First-principles data

Task: estimate the GGA-PBE result for the (010) face of VWSi4 in Cmmm, no. 65 (3.9 Å thick film).
Answer: work function 4.47 eV

Task: estimate the GGA-PBE result for a W_Hf[0] center (3-fold site) in Hf2W2AlC3 in P-3m1, no. 164 (48-atom cell, μi = μi(pure element)).
Answer: formation energy 1.22 eV

Task: estimate the GGA-PBE result for ε-dititanium nitride.
Answer: volume 12.4 Å³ per atom
When it is measured, the volume is 12.37 Å³/atom (diffraction).

Q: What does r2SCAN+D3(BJ) give for an isolated sheet of ordered W0.5Mo0.5S2 in Cm, no. 8 (1 monolayer)?
A: The cleavage energy is 0.45 J/m².